Computed values

Bi2S2Te (I4/mmm) was studied in DFT-HSE06, where its calculated band gap equals 0.00 eV.
Experiment gives unstrained SrCu2SiS4 (P3121) a band gap of 3.04 eV (powder, 295 K, diffuse reflectance). SrCu2SiS4 (I-42m) (+3.6% biaxial strain in the (001) plane, other dimensions held) was studied in SOGGA, where its calculated band gap equals 0.83 eV.
Within DFT-HSE06, triclinic ordered ZnSn0.5Si0.5Sb0.5P1.5 (No. 1) is found to have a calculated band gap of 1.40 eV.
hexagonal Ni2SnSb (No. 187) (+2.4% (0001) biaxial strain, out-of-plane dimension fixed) was studied in DFT-r2SCAN, where its calculated band gap equals 0.00 eV.
Experimentally, MgSe (F-43m) has a band gap of 4.05 eV (zinc blende, 300 K). zinc-blende MgSe (F-43m) was studied in DFT-HSE06, where its calculated band gap equals 3.63 eV.
MoPt2-type VPt2 was studied in PBEsol+SOC, where its calculated band gap equals 0.00 eV.
Within HSE06+D3(BJ), trigonal Hf2PtSe6 (No. 164) (lattice fixed to that of Hf2PtS6) is found to have a calculated band gap of 0.00 eV.
Within SCAN+rVV10, orthorhombic BaTiF6 (No. 67) is found to have a calculated band gap of 4.54 eV.
Within DD-RSH-CAM, tetragonal ordered AlP0.75As0.25 (No. 115) is found to have a calculated band gap of 2.17 eV.
Within DFT-r2SCAN, rhombohedral ordered Ga0.8Al0.2P0.6As0.4 (No. 160) (+3% (10-10) biaxial strain, out-of-plane dimension fixed) is found to have a calculated band gap of 1.20 eV.
cubic MoSnO4 (No. 198) (under biaxial strain of +3% in the (001) plane) was studied in DFT-HSE06, where its calculated band gap equals 4.00 eV.
Within DFT-r2SCAN, monoclinic ordered LiGaS1.5Se0.5 (No. 5) is found to have a calculated band gap of 3.35 eV.
Within r2SCANh, monoclinic ordered CdAs1.25P0.75 (No. 3) is found to have a calculated band gap of 1.27 eV.
Within PBEsol+D3(BJ), Mg3ZnO4 (Pmmm) (at 16 GPa) is found to have a calculated band gap of 3.47 eV.
MoAl (Cm) (on the lattice of VAl) was studied in DFT-HSE06, where its calculated band gap equals 0.00 eV.
monoclinic Ca6SeTe3S2 (No. 5) was studied in DD-r2SCANH, where its calculated band gap equals 2.83 eV.
rhombohedral MgSc2HfO6 (No. 148) was studied in r2SCAN+D3(BJ)-ATM, where its calculated band gap equals 5.21 eV.
orthorhombic ordered AlP0.75Sb0.25 (No. 38) (-3.6% [100] uniaxial strain, lateral dimensions fixed) was studied in LAK, where its calculated band gap equals 0.47 eV.
Within DFT-HSE06, SrPbSeO6 (P312) (on the lattice of SrPbTeO6) is found to have a calculated band gap of 2.52 eV.
Within DFT-HSE06, tetragonal Au4In2Sn3BiSb2 (No. 121) is found to have a calculated band gap of 0.00 eV.
Within HISS+SOC, rhombohedral Sr3Be3Sb2AsH3 (No. 146) is found to have a calculated band gap of 2.15 eV.
Within MN15, trigonal Mg2ZnP2 (No. 156) is found to have a calculated band gap of 3.34 eV.
trigonal Sb3Al3N2As4 (No. 156) was studied in DFT-HSE06, where its calculated band gap equals 0.00 eV.
Within WC, MgPd2Ag3 (P6/mmm) is found to have a calculated band gap of 0.00 eV.
When unstrained PdCu (Pm-3m) is measured, the band gap is 0 eV (metallic, no gap). Within DFT-HSE06, B2 PdCu (Pm-3m) (-1% biaxial strain in the (111) plane) is found to have a calculated band gap of 0.00 eV.
Measurements on YNbO4 (C2/c) find an optical gap of 4.4 eV (at an unstated temperature, from Tauc plots of transmittance, on a single crystal). tetragonal YNbO4 (No. 88) (under biaxial strain of +1.6% in the (001) plane) was studied in GLLB-SC, where its calculated band gap equals 6.45 eV.
Within DFT-HSE06, tetragonal Ge13C (No. 119) (under biaxial strain of -2% in the (001) plane) is found to have a calculated band gap of 0.00 eV.
Within DFT-PBEsol, rhombohedral SrPdCu2 (No. 166) (lattice fixed to that of SrAgCu2) is found to have a calculated band gap of 0.00 eV.
trigonal ordered SnBeS0.5Se1.5 (No. 156) was studied in DFT-HSE06, where its calculated band gap equals 0.43 eV.
Within GW (G₀W₀@r2SCAN), rhombohedral ordered Rb0.5K0.5Br (No. 166) is found to have a calculated band gap of 7.17 eV.
Within vdW-DF2, NaInSe2 (R-3m) is found to have a calculated band gap of 0.53 eV.
Within DFT-r2SCAN, triclinic ordered Mg0.5Zn0.5SiSb0.5P1.5 (No. 1) is found to have a calculated band gap of 1.24 eV.